Computed values

## PdCo2Pt (space group P4mm, No. 99), using the FeCo2Pd cell parameters
PBEsol results
average nearest-neighbour interatomic distance: 2.448 Å
mean distance between the platinum site and the 12 closest atoms: 2.626 Å

## molybdenum(VI) oxide (space group P6_3, No. 173), +2.4% (10-10) biaxial strain, out-of-plane dimension fixed
B1WC results
calculated min. direct gap: 3.859 eV
lab value: MoO3 (orthorhombic alpha-MoO3, Pnma): smallest direct gap 3.2 eV (nanostructure, diffuse reflectance spectroscopy)

## In2ZnPt (space group P6_3/mmc, No. 194)
PET-OMAD-S (machine-learned potential) results
lowest Γ-point phonon frequency excluding acoustic modes (imaginary reported as negative): 33.96 cm^-1

## Ga2Ag2SeSTe2 (space group C2, No. 5)
r2SCAN results
remark: without LO-TO splitting
highest optical phonon frequency at Γ: 319 cm^-1

## ZrAg3NaSe4 (space group P-43m, No. 215), (111) plane strained biaxially by +1%
PBEsol results
atomic volume: 27.0 Å3/atom

## NaTaO2 (space group P63/mmc)
MACE-MPA-0 (machine-learned potential) results
lowest Γ-point phonon frequency excluding acoustic modes (imaginary reported as negative): 63.90 cm^-1

## BaRhSnGe2 (space group I4mm)
PBEsol results
remark: without LO-TO splitting
highest optical phonon frequency at Γ: 220 cm^-1

## Ga4In2PSb5 (space group P3m1)
SG4 results
polycrystalline shear modulus in the Voigt-Reuss-Hill approximation: 24.82 GPa
Hill-averaged Young's modulus: 63.92 GPa
stiffness matrix element C11: 84.53 GPa
stiffness matrix element C12: 33.96 GPa
stiffness matrix element C13: 28.72 GPa
stiffness matrix element C33: 99.99 GPa